DFT results

NbVO5 (Cm) was studied in PBEsol, where its mean atomic volume equals 13.0 Å³/atom. CoNi4Cu (Cm) was studied in MACE-MPA-0 (machine-learned potential), where its mean atomic volume equals 11.1 Å³/atom. CuAu-ordered InGaP2 (P-4m2) was studied in PBE+D3, where its mean atomic volume equals 23.5 Å³/atom. Within PET-MAD-S 1.6 (machine-learned potential), Si9C (R3m) is found to have a mean atomic volume of 18.1 Å³/atom. Within PBEsol, TaNbAl6 (C2/m) is found to have a mean atomic volume of 15.7 Å³/atom. Within non-SCC DFTB (tight binding), low cristobalite (SiO2) is found to have a mean atomic volume of 13.5 Å³/atom. In experiments on SiO2 (P41212), the volume is 14.36 Å³/atom (301 K, diffraction). Within PET-MAD-S 1.6 (machine-learned potential), Si is found to have a mean atomic volume of 20.2 Å³/atom. In experiments on Si (Fd-3m), the volume is 20.02 Å³/atom (diffraction). Within rev-vdW-DF2, MnOF (Pnma) is found to have a mean atomic volume of 11.4 Å³/atom. ScB2 (Cmmm) was studied in MACE-MPA-0 (machine-learned potential), where its mean atomic volume equals 10.0 Å³/atom. Measurements on ScB2 (P6/mmm) find a volume of 10.08 Å³/atom (diffraction). Within PET-OMAD-S (machine-learned potential), Sr3Ca3Au2ZnHg (Amm2) is found to have a mean atomic volume of 29.9 Å³/atom. hcp Sc (P63/mmc) was studied in SevenNet-l3i5 (machine-learned potential), where its mean atomic volume equals 24.7 Å³/atom. Experimentally, it has a volume of 25.00 Å³/atom (diffraction). TiO2 (P3_221) was studied in rigid-ion Morse (force field), where its mean atomic volume equals 19.2 Å³/atom. In the lab, TiO2 (P42/mnm) shows a volume of 10.41 Å³/atom (diffraction). NaReO4 (I41/a) was studied in PBEsol, where its mean atomic volume equals 13.9 Å³/atom. Within PBEsol, BeZn2S3 (P3m1) is found to have a mean atomic volume of 17.6 Å³/atom. Within r2SCAN, face-centered cubic Sr is found to have a mean atomic volume of 56.8 Å³/atom. When it is measured, the volume is 56.32 Å³/atom (diffraction). Within PBEsol+D3(BJ), ordered HgTe0.75S0.25 (P-43m) is found to have a mean atomic volume of 30.9 Å³/atom. InGa2AlO6 (R3) was studied in AM05, where its mean atomic volume equals 10.3 Å³/atom. Within EAM (force field), CoNiAl2 (P2_1) is found to have a mean atomic volume of 11.7 Å³/atom. MgI2O6 (P3) was studied in PBE+D3(BJ), where its mean atomic volume equals 14.1 Å³/atom. Within LDA, V2MoO8 (P2) is found to have a mean atomic volume of 12.3 Å³/atom. Measurements on V2MoO8 (Cmm2) find a volume of 13.18 Å³/atom (diffraction). Within GFN1-xTB (tight binding), In2Ga3AlP6 (Cm) is found to have a mean atomic volume of 23.2 Å³/atom. Within r2SCAN, Cd4Se2STe (Pmm2) is found to have a mean atomic volume of 29.4 Å³/atom. Within PBEsol, ordered CdTe0.75S0.25 (Pm-3m) is found to have a mean atomic volume of 25.1 Å³/atom. Within MACE-MPA-0 (machine-learned potential), RbCuTiP2 (P-4m2) is found to have a mean atomic volume of 25.9 Å³/atom.